Task: estimate the HSE06 result for CdInCrS4 (Imma).
Answer: calculated smallest valence-to-conduction band separation at the same k-point 2.52 eV and calculated band-gap energy (incl. SOC) 2.40 eV

Task: estimate the HSE06 result for BaCaTi2O6 (Amm2).
Answer: calculated smallest valence-to-conduction band separation at the same k-point 4.52 eV, calculated band-gap energy (incl. SOC) 3.73 eV, volumetric mass density 4.80 g/cc and formation energy ΔEcp relative to the most competing phases 22 meV per atom

Task: estimate the HSE06 result for AgInSnSe4 (I-4).
Answer: calculated smallest valence-to-conduction band separation at the same k-point 1.56 eV and calculated band-gap energy (incl. SOC) 1.44 eV
Experimentally, AgInSnSe4 (tetragonal) has a band gap of 0.94 eV.

Q: What does HSE06 give for LaYSe3 (Cmcm)?
A: The calculated smallest valence-to-conduction band separation at the same k-point is 1.68 eV.

Q: What does HSE06 give for ordered Mg0.5Zn0.5O (P3m1)?
A: The calculated smallest valence-to-conduction band separation at the same k-point is 3.54 eV.
In experiments on Mg0.5Zn0.5O (alloy, P63mc), the band gap is 4.5 eV (film).

Q: What does HSEsol give for ScGaO3 (C2/m)?
A: The calculated smallest valence-to-conduction band separation at the same k-point is 5.37 eV, the volumetric mass density is 4.69 g/cc and the formation energy ΔEcp relative to the most competing phases is 2 meV per atom.

Task: estimate the HSE06 result for BiMnO(AsO4) (P-1).
Answer: calculated smallest valence-to-conduction band separation at the same k-point 3.50 eV

Task: estimate the HSE06 result for In2AlN3 (Cmc2_1).
Answer: calculated smallest valence-to-conduction band separation at the same k-point 2.06 eV